DFT results

HoBi2O4I [P4/mmm] by r2SCAN meta-GGA -> largest spin moment on one atom 3.890 μB
ordered MnAl0.5In0.5 [P4/mmm, No. 123] by r2SCAN meta-GGA -> density 6.472 g/cm³, mean distance to the nearest neighbour 2.821 Å, lattice constant a 4.061 Å, lattice constant c 3.916 Å, mean distance from the In site to its 12 nearest neighbours 2.838 Å
NaCaP [F-43m, No. 216] by PBEsol+D3 -> formation energy -0.9 eV per atom
AlCuS2 [R-3m, No. 166] by mBEEF -> hole mass (harmonic mean over directions) 0.777 m_e; vs lab value: AlCuS2 (I-42d): hole mass = 1.1 m_e (single crystal, heavy holes, topmost valence band V1, from exciton translation mass 1.0-1.3, exciton reflectivity analysis)
SnBr2 [Pnma], -3% uniaxial strain along [001] by MS1 -> electron effective mass 0.56 electron masses
ReNiSn [P-43m], at 5 GPa by MS0 -> density of states within about 0.4 eV of the Fermi level 0.867 states/eV per atom, spin polarisation near the Fermi level 4.77 %, largest spin moment on one atom 0.369 μB
SrBiSbB2O7 [R3, No. 146] by MACE-MPA-0 (machine-learned potential) -> formation energy -2.2 eV per atom
NbNiSi3 [Cmmm], +0.8% uniaxial strain along [001] by r2SCAN meta-GGA -> density of states within about 0.2 eV of the Fermi level 0.470 states/eV per atom, energy relative to the unstrained cell 0.567 meV/atom, uniaxial stress, positive in tension 1.641 GPa
γ-MgH2 [Pbcn], -0.8% uniaxial strain along [010] by DFT (PBEsol) -> electron effective mass 0.52 electron masses
cubic LaFeO3 [Pm-3m] by DFT (PBEsol) (remark: doubtful) -> volume 11 Å³ per atom; vs lab value: LaFeO3 (Pnma): volume = 12.14 Å³/atom (275 K, diffraction)
FePdS2 [P-6m2, No. 187], [0001] axis strained uniaxially by -1% by r2SCAN meta-GGA -> calculated band gap 0.0 eV
Co3CuAl4 [P4/mmm, No. 123], [100] axis strained uniaxially by -1.2% by DFT (PBEsol) -> volume 12 Å³ per atom